Simulation summary

[DFT (PBEsol)] HfZrO₄ (hafnium zirconium oxide) [I4₁/a]: minimum optical phonon frequency ω_min at the Γ point (imaginary modes negative) = 85.54 cm-1, mean high-frequency relative permittivity = 5.365, n_avg (long-wavelength limit, mean over directions) = 2.316, n_e − n_o = -0.115
[MACE-MPA-0+D3(BJ) (machine-learned potential)] BaAl2PbO6 [I-42m]: minimum optical phonon frequency ω_min at the Γ point (imaginary modes negative) = -111.6 cm-1
[DFT (PBEsol)] marcasite-type RuP2 [Pnnm], +2% uniaxial strain along [100]: minimum optical phonon frequency ω_min at the Γ point (imaginary modes negative) = 187.4 cm-1
[DFT (PBEsol)] Al₄PAs₂Sb [Pm], (010) biaxial strain, ε = -0.75%: minimum optical phonon frequency ω_min at the Γ point (imaginary modes negative) = 48.41 cm-1
[DFT (PBEsol)] anatase-type ZrO2 [I41/amd], +2% biaxial strain in the (001) plane, other dimensions held: minimum optical phonon frequency ω_min at the Γ point (imaginary modes negative) = 133.3 cm-1, mean high-frequency relative permittivity = 4.494, n_avg (long-wavelength limit, mean over directions) = 2.120, n_e − n_o = -0.036; vs experiment: unstrained ZrO2 (baddeleyite, P21/c): size of the birefringence 0.07 (greatest minus least index); unstrained ZrO2 (phase not stated): electronic permittivity 4.8 (from refractive index squared), refractive index 2.2 (mean index)
[DFT (PBE)] La₃C₂I [P3̄m1]: minimum optical phonon frequency ω_min at the Γ point (imaginary modes negative) = -163.7 cm-1
[DFT (PBEsol)] SiGe3C4 [P-43m], -1% uniaxial strain along [001]: minimum optical phonon frequency ω_min at the Γ point (imaginary modes negative) = 209.8 cm-1, mean high-frequency relative permittivity = 7.760, n_avg (long-wavelength limit, mean over directions) = 2.786
[PBE+D3(BJ)] Se [P3₁21], (0001) biaxial strain, ε = -1.5%: minimum optical phonon frequency ω_min at the Γ point (imaginary modes negative) = 128.5 cm-1
[DFT (PBE)] Li₂HOI [Pnma]: minimum optical phonon frequency ω_min at the Γ point (imaginary modes negative) = 30.37 cm-1, mean high-frequency relative permittivity = 2.765, n_avg (long-wavelength limit, mean over directions) = 1.663
[DFT (PBEsol)] SnSiC₂ [P3m1]: minimum optical phonon frequency ω_min at the Γ point (imaginary modes negative) = 82.88 cm-1, mean high-frequency relative permittivity = 8.371
[MACE-MPA-0 (machine-learned potential)] Sr₂ZrRuO₆ (strontium zirconium ruthenium oxide) [P4/mmm] (remark: not the ground state): minimum optical phonon frequency ω_min at the Γ point (imaginary modes negative) = -79.21 cm-1
[DFT (PBE)] NiSi2 [Fm-3m]: minimum optical phonon frequency ω_min at the Γ point (imaginary modes negative) = 297.6 cm-1
[MACE-MPA-0 (machine-learned potential)] Ba₂TiNbO₆ (barium titanium niobium oxide) [P4/mmm]: minimum optical phonon frequency ω_min at the Γ point (imaginary modes negative) = -98.61 cm-1
[DFT (PBEsol)] Ba₂H₃NO₆ [P6̄2m]: minimum optical phonon frequency ω_min at the Γ point (imaginary modes negative) = -47.32 cm-1, mean high-frequency relative permittivity = 2.979, n_avg (long-wavelength limit, mean over directions) = 1.726, n_e − n_o = -0.052; vs experiment: size of the birefringence 0.08 (at 589.6 nm, retardation in a polarizing microscope)
[PBE+D3(BJ)] 1T-VS₂ [P3̄m1], at the lattice parameters of TaS₂: minimum optical phonon frequency ω_min at the Γ point (imaginary modes negative) = 79.99 cm-1
[DFT (PBE)] HfWSiPd [Pmmm], P = 2.5 GPa: minimum optical phonon frequency ω_min at the Γ point (imaginary modes negative) = 91.91 cm-1
[DFT-LDA] 1T-HfSe₂: minimum optical phonon frequency ω_min at the Γ point (imaginary modes negative) = 102.3 cm-1
[DFT (r2SCAN)] WSeTe, free-standing 2D crystal: minimum optical phonon frequency ω_min at the Γ point (imaginary modes negative) = 140.9 cm-1
[PET-MAD-S 1.6+D3(BJ) (machine-learned potential)] wurtzite AlSb [P63mc]: minimum optical phonon frequency ω_min at the Γ point (imaginary modes negative) = 47.37 cm-1
[MACE-MPA-0 (machine-learned potential)] CrAl₂B₂ (chromium aluminum boride) [Imm2] (remark: doubtful: it relaxed to a cell whose proportions differ from the given one's by over 8%): minimum optical phonon frequency ω_min at the Γ point (imaginary modes negative) = 139.4 cm-1
[PBE+D3(BJ)] As [Cmce], -1.5% [001] uniaxial strain: minimum optical phonon frequency ω_min at the Γ point (imaginary modes negative) = -28.45 cm-1
[PBEsol+D3] wurtzite ZnSe [P6₃mc], (101̄0) biaxial strain, ε = +1.2%: minimum optical phonon frequency ω_min at the Γ point (imaginary modes negative) = 44.10 cm-1
[revPBE+D3(BJ)] trigonal Te [P3121]: minimum optical phonon frequency ω_min at the Γ point (imaginary modes negative) = 78.97 cm-1
[DFT (PBE)] Na₂HgO₂ (sodium mercury oxide) [I4/mmm], (001) biaxial strain, ε = +1.6%: minimum optical phonon frequency ω_min at the Γ point (imaginary modes negative) = 105.5 cm-1, mean high-frequency relative permittivity = 3.547, n_avg (long-wavelength limit, mean over directions) = 1.883
[DFT-LDA] In₂SeS [R3m]: minimum optical phonon frequency ω_min at the Γ point (imaginary modes negative) = 44.09 cm-1
[PET-OMAD-S (machine-learned potential)] intermetallic W₄Mo [R3̄m], (0001) biaxial strain, ε = +2%: minimum optical phonon frequency ω_min at the Γ point (imaginary modes negative) = 150.5 cm-1
[CHGNet 0.3.0 (machine-learned potential)] MgCdZn₄O₆ (magnesium cadmium zinc oxide) [R3]: minimum optical phonon frequency ω_min at the Γ point (imaginary modes negative) = 72.30 cm-1
[PBE+D3(BJ)] 2H-WSe₂: minimum optical phonon frequency ω_min at the Γ point (imaginary modes negative) = 26.55 cm-1, mean high-frequency relative permittivity = 13.09, n_avg (long-wavelength limit, mean over directions) = 3.618; vs experiment: refractive index 4.5
[MACE-MPA-0 (machine-learned potential)] NbV [Cmmm], +1.2% biaxial strain in the (010) plane: minimum optical phonon frequency ω_min at the Γ point (imaginary modes negative) = 158.2 cm-1
[DFT (PBEsol)] α-quartz SiO2 [P3121], -2% biaxial strain in the (0001) plane: minimum optical phonon frequency ω_min at the Γ point (imaginary modes negative) = 130.9 cm-1, mean high-frequency relative permittivity = 2.534, n_avg (long-wavelength limit, mean over directions) = 1.592, n_e − n_o = 0.016; vs experiment: unstrained SiO2 (quartz, P3121): refractive index 1.54 (natural), size of the birefringence 0.0091 (single crystal, at 600 nm); unstrained SiO2 (α-quartz, P3121): electronic permittivity 2.4
[DFT-LDA] Ga₄Se₃S [P3m1], (0001) biaxial strain, ε = -3.6%: minimum optical phonon frequency ω_min at the Γ point (imaginary modes negative) = 19.22 cm-1
[MACE-MPA-0 (machine-learned potential)] hcp Na: minimum optical phonon frequency ω_min at the Γ point (imaginary modes negative) = 55.59 cm-1